Calculated properties

At the GLLB-SC level, Pb₂Ti₄O₉F₂ (space group C2/m) shows a hole effective mass (harmonic mean over directions) of 2.147 m_e.

At the rVV10 level, C₄H₆Cl₁₀Ge₄ (space group P1̄) shows a hole effective mass (harmonic mean over directions) of 1.604 m_e.

At the mTASK level, Mg₄SSe₃ (space group Amm2) (+3.6% biaxial (001) strain at constant perpendicular cell length) shows a hole effective mass (harmonic mean over directions) of 0.863 m_e.

According to r2SCAN, NaBiSn₂O₆ (space group P4/mmm) (remark: doubtful) has a hole effective mass (harmonic mean over directions) of 1.592 m_e.

At the LDA level, Na₄CuBr₅ (space group R3m) shows a hole effective mass (harmonic mean over directions) of 1.057 m_e.

At the LDA (VWN) level, Sr₄CuAuSb₂ (space group P4/mmm) (remark: doubtful: the gap is so narrow that the bands may be inverted) shows a hole effective mass (harmonic mean over directions) of 0.100 m_e.

Measurements on unstrained CuAlO2 (delafossite 3R, R-3m) find a hole mass of 0.9 m_e (single crystal, in the basal plane, 300 K, ARPES). According to LDA, delafossite CuAlO₂ (space group R3̄m) (+2% [0001] uniaxial strain) (remark: doubtful) has a hole effective mass (harmonic mean over directions) of 1.793 m_e.

According to MS-B86bl, CsPCl6 (space group F-43m) (remark: doubtful) has a hole effective mass (harmonic mean over directions) of 6.101 m_e.

According to PBEsol, CsAu2Br3 (space group Cmcm) has a hole effective mass (harmonic mean over directions) of 0.903 m_e.

At the LDA level, NaScSe₂ (space group P3m1) (in the unit cell of CuScSe₂) shows a hole effective mass (harmonic mean over directions) of 0.765 m_e.

According to PBEsol, PbSnMgTe3 (space group C2/c) (C2 order with 71% unlike pairs) has a hole effective mass (harmonic mean over directions) of 0.104 m_e.

Experiment gives unstrained ZrS3 (P21/m) a hole mass of 0.49 m_e (along a, nano-ARPES). According to r2SCAN+D3(BJ), ZrS₃ (space group P2₁/m) (-1.5% [001] uniaxial strain) (remark: doubtful) has a hole effective mass (harmonic mean over directions) of 1.450 m_e.

Experimentally, PbTe (halite, Fm-3m) has a hole mass of 0.14 m_e (density-of-states). According to PBEsol, PbTe (space group P6₃/mmc) has a hole effective mass (harmonic mean over directions) of 0.193 m_e.

According to optB88-vdW, KLiSn4Br10 (space group I422) (remark: doubtful) has a hole effective mass (harmonic mean over directions) of 1.360 m_e.

According to PBEsol+D3(BJ), LuI₃ (space group P6₃/m) has a hole effective mass (harmonic mean over directions) of 0.454 m_e.

According to PBEsol, V₂WO₈ (space group P1) (ordered P1 structure with 75% unlike-atom pairs) has a hole effective mass (harmonic mean over directions) of 2.085 m_e and an energy difference ΔE with respect to the Cm arrangement having 20% dissimilar-atom pairs of 6.068 meV per atom.

According to vdW-DF-cx, SnZnS2 (space group P63mc) (on the lattice of SnZnSe2) has a hole effective mass (harmonic mean over directions) of 0.685 m_e.

At the PBEsol level, Hg₂Zn₅S₇ (space group I4̄m2) (biaxially strained by -2% in the (001) plane) shows a hole effective mass (harmonic mean over directions) of 0.323 m_e, an E_strained − E_unstrained of 4.058 meV per atom and an average of the two in-plane principal stresses (tension taken as positive) of -1.588 GPa.

According to r2SCAN, CuInSeS (space group P4̄) (remark: doubtful: the gap is so narrow that the bands may be inverted) has a hole effective mass (harmonic mean over directions) of 0.134 m_e.

According to r2SCAN+D4, Ba₄Bi₂S (space group I4/mmm) (at p = 4.5 GPa) has a hole effective mass (harmonic mean over directions) of 0.532 m_e.

According to LDA, In₃Ga₄AlP₈ (space group Pm) (shear strain of +2.25% between the [100] and [010] directions) has a hole effective mass (harmonic mean over directions) of 0.193 m_e.

According to PBEsol, Ga₇AlN₈ (space group Cm) has a hole effective mass (harmonic mean over directions) of 0.527 m_e.

According to r2SCAN+D3(BJ)+SOC, S₂As₂O₉ (space group P2₁/c) (at p = 1.5 GPa) has a hole effective mass (harmonic mean over directions) of 2.175 m_e.

According to PBEsol, In2Si2O7 (space group Fd-3m) (+2% biaxial strain in the (001) plane) has a hole effective mass (harmonic mean over directions) of 1.568 m_e, an E_strained − E_unstrained of 10.64 meV per atom and an average of the two in-plane principal stresses (tension taken as positive) of 9.002 GPa.